When V2Mg3Li4N6 (C2/m) is calculated with HSE06, the computed lowest direct bandgap is 2.07 eV.

When ReNa4N3 (Cc) is calculated with HSE06, the computed lowest direct bandgap is 3.79 eV.

Experiment gives LiBO2 (P21/c) an optical gap of 7.56 eV (vacuum-UV transmission cutoff). When monoclinic LiBO2 is calculated with HSE06, the computed lowest direct bandgap is 7.74 eV.

We ran HSE06 on Au2RbBr6Cl (Cc) and found that its computed lowest direct bandgap is 1.69 eV.

We ran HSE06 on AlNaGe2O6 clinopyroxene and found that its computed lowest direct bandgap is 5.61 eV.

When BiLiTe2 (R-3m) is calculated with HSE06, the computed lowest direct bandgap is 1.59 eV.

We ran HSE06 on Th3Pt4Sb4 (I-42m) and found that its computed lowest direct bandgap is 1.19 eV.

When α-Ga4GeO8 is calculated with HSE06, the computed lowest direct bandgap is 4.27 eV.